Comparing methods with experiment: volume

### YPO4 (I41/amd)
| source | value | notes |
|---|---|---|
| measured | 11.94 Å³/atom | diffraction |
| measured | 11.87 Å³/atom | diffraction |
| measured | 11.90 Å³/atom | diffraction |
| DFT (PBEsol) | 10.22 Å³/atom | calculated |
| DFT (r2SCAN) | 10.32 Å³/atom | calculated |
| SevenNet-0 (machine-learned potential) | 10.53 Å³/atom | calculated |
| hybrid DFT (HSE06) | 10.02 Å³/atom | calculated |

### Cs2Mo7O22 (C2/c)
| source | value | notes |
|---|---|---|
| measured | 15.30 Å³/atom | diffraction |
| DFT (r2SCAN) | 15.81 Å³/atom | calculated |

### rock-salt PuP
| source | value | notes |
|---|---|---|
| measured | 22.71 Å³/atom | diffraction |
| DFT-LDA | 21 Å³/atom | calculated |
| BEEF-vdW | 23.33 Å³/atom | calculated |
| DFT (r2SCAN) | 23.45 Å³/atom | calculated |
| SevenNet-0 (machine-learned potential) | 22.8 Å³/atom | calculated |
| DFT (PBEsol) | 21.63 Å³/atom | calculated |

### Nb3Se12I (P4/mnc)
| source | value | notes |
|---|---|---|
| measured | 26.91 Å³/atom | diffraction |
| DFT (r2SCAN) | 28.52 Å³/atom | calculated |
| PET-OMat-S (machine-learned potential) | 29.46 Å³/atom | calculated |
| HISS | 28.52 Å³/atom | calculated |
| DFT (PBEsol) | 26.29 Å³/atom | calculated |